First-principles data

Q: What does r2SCAN meta-GGA give for Sc₄PtZnAlGa in #160?
A: The unit cell dimension a is 4.710 Å, the unit-cell edge length c is 23.32 Å, the crystal density is 5.972 g/cm3 and the mean nearest-neighbour distance is 2.804 Å.

Task: estimate the r2SCAN+D3(BJ) result for KrF3 in P21/c (at 0.5 GPa).
Answer: unit cell dimension a 6.034 Å, lattice parameter b 7.070 Å, unit-cell edge length c 5.904 Å, crystal density 3.714 g/cm3, mean nearest-neighbour distance 1.880 Å and shortest F–neighbor distance in the first coordination shell 1.867 Å

Task: estimate the HSE06 hybrid DFT result for BeHgZn₃Se₅ in #5 (Imm2 chemical order, 20% hetero-pairs).
Answer: unit cell dimension a 5.632 Å, lattice parameter b 28.91 Å, unit-cell edge length c 3.979 Å, crystal density 5.801 g/cm3 and mean nearest-neighbour distance 2.428 Å

Task: estimate the r2SCAN meta-GGA result for Hf9Ta2NbO3 in P-3m1 (-1.5% uniaxial strain along [0001]).
Answer: unit cell dimension a 6.280 Å, unit-cell edge length c 7.557 Å, crystal density 13.57 g/cm3, mean nearest-neighbour distance 2.386 Å, shortest O–neighbor distance in the first coordination shell 2.206 Å and longest center-to-vertex distance in the O coordination polyhedron 2.209 Å

Task: estimate the r2SCAN meta-GGA result for Y₆IrO₁₂ in #148.
Answer: unit cell dimension a 9.763 Å, unit-cell edge length c 9.331 Å, crystal density 5.935 g/cm3, mean nearest-neighbour distance 2.102 Å, shortest O–neighbor distance in the first coordination shell 1.956 Å and longest center-to-vertex distance in the O coordination polyhedron 2.287 Å

Task: estimate the r2SCAN+rVV10 result for β-PbO (at p = 1 GPa).
Answer: unit cell dimension a 5.817 Å, lattice parameter b 5.425 Å, unit-cell edge length c 4.714 Å, crystal density 9.966 g/cm3, mean nearest-neighbour distance 2.232 Å and shortest Pb–neighbor distance in the first coordination shell 2.232 Å
Measurements on PbO (Pbcm) find a = 5.489, b = 5.891, c = 4.775 Å (diffraction, on the paper's own axes). Measurements on PbO (orthorhombic, Pbcm) at ambient pressure find a density of 9.71 g/cm³.

Q: What does DFT (PBEsol) give for Mg2Zn2S3Se in P3m1?
A: The unit cell dimension a is 3.948 Å, the unit-cell edge length c is 12.85 Å, the crystal density is 3.393 g/cm3 and the mean nearest-neighbour distance is 2.368 Å.

Task: estimate the DFT (PBEsol) result for CsTlZn2Sb2 in P-3m1.
Answer: unit cell dimension a 4.523 Å, unit-cell edge length c 10.63 Å, crystal density 6.272 g/cm3 and mean nearest-neighbour distance 2.970 Å

Q: What does r2SCAN+D3(BJ) give for C8H6N2O2Se4 in P-1 (+1.6% biaxial strain in the (100) plane) (remark: doubtful)?
A: The unit cell dimension a is 4.596 Å.

Q: What does HSE06 hybrid DFT give for Pb₂Zn₃S₅ in #160 (at p = 4.5 GPa)?
A: The unit cell dimension a is 3.819 Å, the unit-cell edge length c is 55.02 Å, the crystal density is 5.525 g/cm3, the mean nearest-neighbour distance is 2.393 Å, the shortest Zn–neighbor distance in the first coordination shell is 2.288 Å and the longest center-to-vertex distance in the Zn coordination polyhedron is 2.399 Å.

Task: estimate the r2SCAN meta-GGA result for Ba₄TiRu₃O₁₂ in #166.
Answer: unit cell dimension a 5.735 Å, unit-cell edge length c 28.42 Å, crystal density 6.722 g/cm3, mean nearest-neighbour distance 2.162 Å, shortest Ba–neighbor distance in the first coordination shell 2.812 Å and longest center-to-vertex distance in the Ba coordination polyhedron 2.981 Å

Q: What does r2SCAN meta-GGA give for NiAgCu2 in P2/m (+1% biaxial strain in the (100) plane)?
A: The unit cell dimension a is 4.445 Å, the lattice parameter b is 2.694 Å, the unit-cell edge length c is 4.538 Å, the crystal density is 9.487 g/cm3, the mean nearest-neighbour distance is 2.599 Å and the shortest Ni–neighbor distance in the first coordination shell is 2.599 Å.

Task: estimate the HSE06+D3 result for C₄H₂₀B₄Cl₂P₂O₆ in #2.
Answer: unit cell dimension a 4.920 Å, lattice parameter b 8.998 Å, unit-cell edge length c 9.645 Å, crystal density 1.458 g/cm3 and mean nearest-neighbour distance 1.211 Å

Q: What does r2SCAN meta-GGA give for ZrNb₂Pt in #40?
A: The unit cell dimension a is 5.244 Å, the lattice parameter b is 7.453 Å, the unit-cell edge length c is 7.423 Å, the crystal density is 10.81 g/cm3, the mean nearest-neighbour distance is 2.691 Å and the shortest Zr–neighbor distance in the first coordination shell is 2.609 Å.

Task: estimate the DFT (PBEsol) result for MnAuLi in #107 (magnetic configuration: parallel).
Answer: unit cell dimension a 3.269 Å, unit-cell edge length c 8.342 Å, crystal density 9.645 g/cm3 and mean nearest-neighbour distance 2.678 Å

Q: What does DFT (PBEsol) give for SrP₆ in #70?
A: The unit cell dimension a is 5.156 Å, the lattice parameter b is 10.81 Å, the unit-cell edge length c is 19.82 Å, the crystal density is 3.287 g/cm3, the mean nearest-neighbour distance is 2.370 Å and the shortest Sr–neighbor distance in the first coordination shell is 3.020 Å.

Q: What does r2SCAN+D3(BJ) give for ordered NbW₀.₅Mo₀.₅Se₄ in #25 (uniaxial strain ∥ [100]: +1.5%)?
A: The unit cell dimension a is 3.430 Å, the lattice parameter b is 12.89 Å, the unit-cell edge length c is 5.826 Å, the crystal density is 7.074 g/cm3, the mean nearest-neighbour distance is 2.558 Å and the shortest Nb–neighbor distance in the first coordination shell is 2.576 Å.

Q: What does r2SCAN meta-GGA give for YMoN₃ in #40?
A: The unit cell dimension a is 3.742 Å, the lattice parameter b is 14.47 Å, the unit-cell edge length c is 5.405 Å, the crystal density is 5.149 g/cm3 and the mean nearest-neighbour distance is 1.945 Å.

Q: What does PBE+U give for BaGdMn₄O₇ in #36?
A: The unit cell dimension a is 6.459 Å, the lattice parameter b is 11.59 Å and the unit-cell edge length c is 10.73 Å.

Task: estimate the r2SCAN meta-GGA result for InGa6As3Sb4 in R3m (-1% biaxial strain in the (0001) plane).
Answer: unit cell dimension a 4.202 Å, unit-cell edge length c 73.31 Å, crystal density 5.532 g/cm3, mean nearest-neighbour distance 2.554 Å, shortest Ga–neighbor distance in the first coordination shell 2.453 Å and longest center-to-vertex distance in the Ga coordination polyhedron 2.662 Å

Task: estimate the r2SCAN+D3(BJ) result for NbMo₃Se₆Te₂ in #156.
Answer: unit cell dimension a 3.398 Å, unit-cell edge length c 26.40 Å, crystal density 6.980 g/cm3, mean nearest-neighbour distance 2.579 Å, shortest Mo–neighbor distance in the first coordination shell 2.534 Å and longest center-to-vertex distance in the Mo coordination polyhedron 2.706 Å

Q: What does DFT (PBEsol) give for Hf₂Mn₄Al₃ in #164 (without spin polarization)?
A: The unit cell dimension a is 4.265 Å, the unit-cell edge length c is 7.849 Å, the crystal density is 8.831 g/cm3 and the mean nearest-neighbour distance is 2.453 Å.

Q: What does r2SCAN meta-GGA give for InAlP2 in P-4m2?
A: The unit cell dimension a is 4.013 Å, the unit-cell edge length c is 5.689 Å, the crystal density is 3.693 g/cm3 and the mean nearest-neighbour distance is 2.425 Å.

Task: estimate the r2SCAN meta-GGA result for HfTi₃C₃Si in #160.
Answer: unit cell dimension a 3.141 Å, unit-cell edge length c 34.49 Å, crystal density 6.528 g/cm3, mean nearest-neighbour distance 2.216 Å, shortest Ti–neighbor distance in the first coordination shell 2.101 Å and longest center-to-vertex distance in the Ti coordination polyhedron 2.246 Å

Q: What does HSE06 hybrid DFT give for tetragonal CsPbBr₃?
A: The unit cell dimension a is 8.272 Å, the unit-cell edge length c is 6.034 Å, the crystal density is 4.663 g/cm3, the mean nearest-neighbour distance is 3.158 Å, the shortest Cs–neighbor distance in the first coordination shell is 3.747 Å and the longest center-to-vertex distance in the Cs coordination polyhedron is 4.136 Å.
When CsPbBr3 (orthorhombic, Pnma) is measured, the density is 4.87 g/cm³ (300 K).

Q: What does r2SCAN meta-GGA give for RuZrNbN2 in R3m (-1% uniaxial strain along [0001])?
A: The unit cell dimension a is 3.142 Å, the unit-cell edge length c is 21.76 Å, the crystal density is 8.388 g/cm3, the mean nearest-neighbour distance is 2.140 Å, the shortest Ru–neighbor distance in the first coordination shell is 2.021 Å and the longest center-to-vertex distance in the Ru coordination polyhedron is 2.021 Å.

Q: What does r2SCAN meta-GGA give for BaGe₃Te₄ in #6 (under biaxial strain of +0.75% in the (100) plane)?
A: The unit cell dimension a is 4.641 Å, the lattice parameter b is 4.349 Å, the unit-cell edge length c is 13.04 Å, the crystal density is 5.494 g/cm3, the mean nearest-neighbour distance is 2.826 Å and the shortest Ba–neighbor distance in the first coordination shell is 3.407 Å.

Task: estimate the DFT (PBEsol) result for Fe₂PtPd₃Ir₂ in #47.
Answer: unit cell dimension a 3.823 Å, lattice parameter b 3.850 Å, unit-cell edge length c 7.525 Å, crystal density 15.15 g/cm3 and mean nearest-neighbour distance 2.681 Å

Task: estimate the DFT (PBEsol) result for ordered Mg₀.₈₇₅Zn₀.₁₂₅ in #187 (uniaxial strain ∥ [11̄00]: -1%).
Answer: unit cell dimension a 6.183 Å, unit-cell edge length c 5.038 Å, crystal density 2.331 g/cm3, mean nearest-neighbour distance 3.062 Å, shortest Mg–neighbor distance in the first coordination shell 3.029 Å and longest center-to-vertex distance in the Mg coordination polyhedron 3.191 Å

Task: estimate the r2SCAN+rVV10 result for Si₂H₂Cl₄ in #14 (at p = 2 GPa).
Answer: unit cell dimension a 6.792 Å, lattice parameter b 6.069 Å, unit-cell edge length c 7.879 Å, crystal density 2.125 g/cm3, mean nearest-neighbour distance 1.757 Å and shortest Cl–neighbor distance in the first coordination shell 2.044 Å

Q: What does r2SCAN meta-GGA give for ordered In₀.₅Ga₀.₂₅Al₀.₂₅Sb in #38 (under biaxial strain of -0.5% in the (001) plane)?
A: The unit cell dimension a is 4.474 Å, the lattice parameter b is 8.938 Å, the unit-cell edge length c is 12.77 Å, the crystal density is 5.290 g/cm3, the mean nearest-neighbour distance is 2.714 Å and the shortest Sb–neighbor distance in the first coordination shell is 2.678 Å.

Q: What does r2SCAN meta-GGA give for Ni₁₂AlP₃ in #123 (at p = 6 GPa)?
A: The unit cell dimension a is 3.443 Å, the unit-cell edge length c is 13.77 Å, the crystal density is 8.383 g/cm3, the mean nearest-neighbour distance is 2.388 Å, the shortest P–neighbor distance in the first coordination shell is 2.348 Å and the longest center-to-vertex distance in the P coordination polyhedron is 2.483 Å.